Calculated properties

Within TASK, rock-salt TmAs (Fm-3m) (on the r2SCAN structure) (remark: 4f levels left out) is found to have a calculated band gap of 0.00 eV.
tetragonal Mo₂N was studied in PBE+U, where its elastic constant C33 equals 274 GPa, its elastic constant C44 equals 81.9 GPa and its elastic constant C66 equals 77.6 GPa.
Within vdW-DF3-opt2, L12 ScRh₃ is found to have a lattice constant a of 3.895 Å. When it is measured, a = 3.898 Å (ordered Cu3Au type).
Within BLYP, chalcocyanite (CuSO₄) is found to have a spin moment of Cu of 0.57 μB. Experiment gives it an ordered moment of 1 μB (for Cu, roughly, by neutron diffraction).
Cr₂₃C₆ (Fm3̄m, #225) was studied in LAK, where its formation energy equals 0.21 eV/atom. As measured, it has a formation enthalpy of -364.84 kJ/mol.
Within r²SCAN, Ag7AsS6 (P213) is found to have a cohesive energy of 3.06 eV per atom.
orthorhombic perovskite NaOsO₃ was studied in SCAN, where its isotropic shear modulus equals 101 GPa, its isotropic Young's modulus equals 254 GPa, its isotropic Poisson's ratio equals 0.261, its elastic constant C11 equals 310 GPa, its elastic constant C12 equals 83.5 GPa and its elastic constant C13 equals 158 GPa.
LuFe₂O₄ (R3̄m, #166) was studied in r2SCAN+U, where its spin moment of Fe equals 3.79 μB.
Within vdW-DF-cx, GdFe₃(BO₃)₄ (R32, #155) is found to have a bulk modulus of 167 GPa.
Within MS2, HgTe (F-43m) is found to have a TO phonon at Γ of 107 cm⁻¹. As measured, it has a zone-centre TO phonon of 14.6 meV (zincblende, 4 K).
KAg₂SbS₄ (I4̄2m, #121) was studied in r2SCAN-L, where its lattice constant a equals 6.904 Å and its lattice constant c equals 8.540 Å. In the lab, it shows a = 6.886, c = 8.438 Å (crystal structure determination).
Within HSE, BaNiF₄ (Cmc2₁, #36) is found to have a spin moment of Ni of 1.74 μB. In the lab, BaNiF4 (Cmc21) shows an ordered moment of 1.96 μB (orthorhombic, for Ni, 4.2 K).